compound; space group; case; method; remark; calculated E_g [eV]; measured
2H-Ge0.5Si0.5; -; -; r2SCAN; -; 0.7; Ge0.5Si0.5 (alloy, amorphous): optical gap = 1.43 eV (film, hydrogenated a-Si,Ge:H, about 50 at.% Ge, magnetron sputtered, Tauc plot)
tetragonal Au4O5Te; I-4m2, No. 119; -; HSE06; -; 0.0; -
orthorhombic Cu3BiO6; Cmmm, No. 65; -; r2SCAN; -; 0.0; -
orthorhombic IrSr2SiSe6; Cmmm, No. 65; -; r2SCAN; -; 0.0; -
trigonal Mo4W3Nb2; P-3m1, No. 164; -; r2SCAN; -; 0.0; -
monoclinic HfInPSe6; P2_1/m, No. 11; without spin polarization; r2SCAN+rVV10; -; 0.4; -
rock-salt barium selenide; -; -; HSE06; -; 2.8; band gap = 3.6 eV
monoclinic TaCsS4; Cc, No. 9; -; HSE06; -; 2.0; -
BaPbCr2O5; P1; -; r2SCAN+U; -; 2.3; -
In4Hf3O12; R3; -; HSE06; -; 4.2; -
rhombohedral Ga2K2Te3; R32, No. 155; -; r2SCANh; -; 2.0; -
orthorhombic PaInO4; P2_12_12, No. 18; -; HSE06; -; 4.6; -
orthorhombic Bi2PdSr; Pmm2, No. 25; without spin polarization; r2SCAN; -; 0.0; -
HgWI6; P-1; -; HSE06+D3; -; 0.6; -
rhombohedral ordered In0.5Al0.5Te0.5Se0.5; R3m, No. 160; -; optB86b-vdW; -; 0.3; -
triclinic BeB9O16H3; P1, No. 1; -; HSE06; -; 9.3; -
K4PbO4; P-1; -; r2SCAN; -; 2.2; -
orthorhombic Mn2BaN2; Immm, No. 71; -; HSE06; -; 0.0; -
tetragonal Mg2BPN4; I-4, No. 82; -; r2SCAN; -; 4.3; -
hexagonal RuAg3Cl6; P6_3/m, No. 176; -; r2SCAN+rVV10; -; 0.7; -
ZnIn2As2Te; Pmn21; -; HSE06 with spin-orbit coupling; -; 0.7; -
monoclinic Yb2La2Te5; C2/m, No. 12; -; r2SCAN; -; 0.0; -
triclinic Bi8Sm13Na19O40; P1, No. 1; -; HSE06; 4f levels left out; 1.6; -
triclinic NbLi4O5; P-1, No. 2; -; HSE06; -; 2.0; -
triclinic NO2 (nitrogen dioxide); P1, No. 1; -; HSE06; -; 3.4; -
trigonal ScAg2SbO5; P3, No. 143; -; r2SCAN+rVV10; -; 0.5; -
tetragonal TiSi2N4; I-42d, No. 122; -; HSE06; -; 3.3; -
cubic MnCu6Cs8F30; Fm-3m, No. 225; -; r2SCAN+U; -; 1.7; -
CuZnSiPSe2; I-42d; -; HSE06; -; 1.9; -
NaAgCuAuS2; I-4m2; -; HSE06; -; 2.2; -
BaFe2O4; Cmc21; -; HSE06; -; 4.7; -
orthorhombic RuAl2O5; Pnnm, No. 58; -; r2SCAN; -; 0.1; -